| formula | space group | case | functional | remark | calculated bandgap [eV] | experimental value |
|---|---|---|---|---|---|---|
| NbVS4 | P-6m2 | - | MS2 | - | 0.00 | - |
| cubic Ga4Mn | Im-3m | -1.2% isotropic strain within the (001) plane | PBE | - | 0.00 | unstrained Ga4Mn (Im-3m): band gap 0 eV (a metal, no gap) |
| hexagonal CdSiSe2 | P-6m2 | - | LDA (VWN) | - | 0.00 | - |
| trigonal AlGa2P2As | P3m1 | - | HSE06 | - | 2.04 | - |
| monoclinic Mo2HfN3 | C2/m | - | r2SCAN | - | 0.00 | - |
| CrN | I4/mmm | - | rVV10 | - | 0.00 | - |
| orthorhombic In4P3Sb | Amm2 | - | LDA | - | 0.00 | - |
| rhombohedral Mg2AsBr | R3m | under 6 GPa | GW (G₀W₀@PBEsol) | - | 0.98 | - |
| trigonal ZnPbS2 | P3m1 | - | PBE+U | - | 0.97 | - |
| cubic GeSiO4 | F-43m | - | LAK | - | 4.95 | - |
| tetragonal Ni2B (dinickel boride) | I4/mcm | -1% isotropic strain within the (110) plane | LDA | - | 0.00 | unstrained Ni2B (I4/mcm): band gap 0 eV (metallic, no gap) |
| orthorhombic Ta2O5 (tantalum pentoxide) | Cmmm | +1.5% isotropic strain within the (001) plane | HSE06@PBE | - | 3.92 | unstrained Ta2O5 (phase not stated): band gap 3.9 eV |
| monoclinic CrPdO2 | C2/m | +1.5% axial strain in the [010] direction | LDA | - | 0.00 | unstrained CrPdO2 (R-3m): band gap 0 eV (a metal, no gap) |
| tetragonal Pt3Ir | P4/mmm | - | PBE | - | 0.00 | - |
| scheelite-type calcium selenate | - | - | HSE06@PBE | - | 5.63 | - |
| Rb2PdAgF6 | Fm-3m | on the lattice of K2PdAgF6 | PBEsol | - | 0.00 | - |
| orthorhombic TaSbO5 | Cmcm | - | PBE | - | 0.87 | - |
| NaCdC12 | P6/mmm | - | PBEsol | - | 0.00 | - |
| monoclinic Al3Ga3N5As | Cm | +1% isotropic strain within the (001) plane | PBE | - | 0.00 | - |
| hexagonal AgCaAs | P-62m | under biaxial strain of +1.6% in the (0001) plane, other dimensions fixed | PBE+D3(BJ) | - | 0.00 | - |
| monoclinic AlInO3 | Cm | - | PBE | - | 1.90 | - |
| trigonal GaIn3N4 | P3m1 | - | HSE06 | - | 0.84 | - |
| Al5As4Sb | R3m | +0.8% uniaxial strain along [0001] | PBEsol | - | 0.47 | - |
| hexagonal Sn4Li9 | P63/mmc | - | PW91 | - | 0.00 | - |
| CaBrCl | P2/m | - | HSE06 | - | 6.27 | - |
| PbGeSi14 | P-42m | - | optB86b-vdW | doubtful: the gap is so narrow that the bands may be crossed or inverted | 0.08 | - |
| BC8 tin | - | - | revPBE+D3(BJ) | - | 0.00 | Sn (α, Fd-3m): band gap 0.0 eV (0 K) |
| chalcopyrite magnesium silicon phosphide | I-42d | +3% isotropic strain within the (001) plane | PBE | - | 1.14 | unstrained MgSiP2 (chalcopyrite, I-42d): band gap 2.34 eV (UV-vis-NIR transmittance) |
| MoWS4 | - | sheet, +0.75% in-plane uniaxial strain perpendicular to the shortest lattice vector | LDA | - | 1.56 | - |
| tetragonal PbHfO3 (lead hafnate) | P4mm | under 4 GPa | PBEsol | - | 2.21 | PbHfO3 (perovskite, Pbam) at ambient pressure: band gap 3.4 eV (optical measurement) |
| Hf3ZrN4 | Pm-3m | - | WC | - | 0.00 | - |
| rhombohedral Sn2ZnCdO6 | R3 | -1.5% isotropic strain within the (10-10) plane | LDA | - | 1.35 | - |